Calculated properties

Compound	Symmetry	Case	Method	Remark	Result	observed
Si2CGe	P3m1	-	PBE	-	mean atomic volume 15.5 Å³ per atom	-
bridgmanite (MgSiO3)	Pnma	-	PET-OMat-S (machine-learned potential)	-	mean atomic volume 8.4 Å³ per atom	volume 8.13 Å³/atom (diffraction)
Mg2Si	Fm-3m	(111) surface plane, 14.6 Å thick film	RPBE	doubtful: it includes the strain energy of another functional's geometry	E_surf 0.54 J/m²	-
Mg2Zn	C2/m	(001) surface, 14.2 Å film	LDA	doubtful: the k-mesh, or the interpolation on it, may be too coarse	mean density of states in a window of roughly ±0.2 eV centred on E_F 0.395 states/eV per atom	-
YGaO3	C2/m	(001) surface plane, 6.0 Å thick film	HSE06@PBE	-	ionisation energy 7.66 eV	-
PtSeTe	P3m1	-	MACE-MPA-0 (machine-learned potential)	-	mean atomic volume 23.9 Å³ per atom	-
rhombohedral Bi2Se3	-	2D form, number of layers: 1	PBE+D3(BJ)	-	average nearest-neighbor distance 2.901 angstrom; z_max − z_min of the atomic positions 7.042 angstrom; cell parameter a 4.123 angstrom	-
ordered Hg0.5Zn0.5Se0.5Te0.5	R3m	(11-20) surface plane, 4.3 Å thick film	revPBE	-	CBM depth below vacuum 3.27 eV	-
ordered Ga0.25Al0.75P0.75As0.25	Pmm2	Sn_Ga defect, on 1 of 4 sublattice sites	PBEsol	doubtful: it includes the strain energy of another functional's geometry	ΔE_sub 1.48 eV	-
ordered In0.5Al0.5P0.5As0.5	R3m	(11-20) surface plane, 4.1 Å thick film	WC	doubtful: it includes the strain energy of another functional's geometry	E_surf 0.65 J/m²	-
ordered Li4In2Al0.5Ga0.5As	C2/m	-	PBEsol	doubtful: the cell and its end members may not have kept one structure	mixing energy relative to Li4In2GaAs and Li4In2AlAs in the R-3m structure 0.729 meV per atom	-
zinc blende Si0.5Ge0.5	-	(110) surface plane, 7.9 Å thick hydrogen-passivated film	HSEsol	-	ionisation energy 5.05 eV	-